According to DFT-r2SCAN, MgRhH2 (space group P4/mmm) has a cell volume per atom of 9 Å³/atom.
According to DFT-r2SCAN, Li2MgHfS4 (space group I-4) has a cell volume per atom of 23 Å³/atom.
At the rev-vdW-DF2 level, NiAs-type titanium monoarsenide shows a cell volume per atom of 17 Å³/atom.
According to DFT-r2SCAN, barium lithium fluoride (space group Pm-3m) has a cell volume per atom of 13 Å³/atom.
In experiments on ZnCl2 (P21/c), the volume is 25.10 Å³/atom (diffraction). At the rev-vdW-DF2 level, ZnCl2 (space group I-42d) shows a cell volume per atom of 25 Å³/atom.
According to DFT-r2SCAN, LiNiSb2 (space group P-3m1) has a cell volume per atom of 20 Å³/atom.
According to vdW-DF3-opt2, Pm2GeBr2 (space group R-3m) has a cell volume per atom of 30 Å³/atom.
Experiment gives CoB (Pnma) a volume of 7.86 Å³/atom (diffraction). At the DFT-r2SCAN level, cobalt monoboride (space group Pnma) shows a cell volume per atom of 8 Å³/atom.
At the DFT-r2SCAN level, Zr6RhPb2 (space group P-62m) shows a cell volume per atom of 22 Å³/atom.
When RhPb2 (I4/mcm) is measured, the volume is 21.64 Å³/atom (diffraction). According to DFT-r2SCAN, RhPb2 (space group I4/mmm) has a cell volume per atom of 24 Å³/atom.
According to r2SCAN+rVV10, BaPtH4 (space group P4/m) has a cell volume per atom of 14 Å³/atom.
At the DFT-r2SCAN level, HfNi2Si2 (space group I4/mmm) shows a cell volume per atom of 13 Å³/atom.
According to optB86b-vdW, NaNbBr4Cl4 (space group P1) (without spin polarization) has a cell volume per atom of 28 Å³/atom.
According to DFT-r2SCAN, C15b CaMgNi4 has a cell volume per atom of 14 Å³/atom.
At the r2SCAN+rVV10 level, LiCa2CuSb4 (space group I-4m2) shows a cell volume per atom of 24 Å³/atom.
According to r2SCAN+D4, BiZrCl6 (space group I4/m) has a cell volume per atom of 29 Å³/atom.